Simulation summary

DFT (r2SCAN) run on Al3ZnNi4 [#123] finished: volume = 11.7 A^3/atom
DFT (r2SCAN) run on Au2RhSr5 [#15] finished: volume = 34.0 A^3/atom
r2SCAN+rVV10 run on Sr3CaLa2Te6 [C2/m] finished: volume = 34.8 A^3/atom
DFT (r2SCAN) run on Al3Co4Mn [#47] finished: volume = 11.5 A^3/atom
r2SCAN+rVV10 run on YPo [#225] finished: volume = 31.3 A^3/atom [measured: volume = 30.53 Å³/atom (diffraction)]
DFT (r2SCAN) run on Sc4GeSiC [#63] finished: volume = 18.9 A^3/atom
r2SCAN+rVV10 run on C16H21NO2 [#4] finished: volume = 8.4 A^3/atom
DFT (r2SCAN) run on Rh4Mg9Sc11 [#65] finished: volume = 21.1 A^3/atom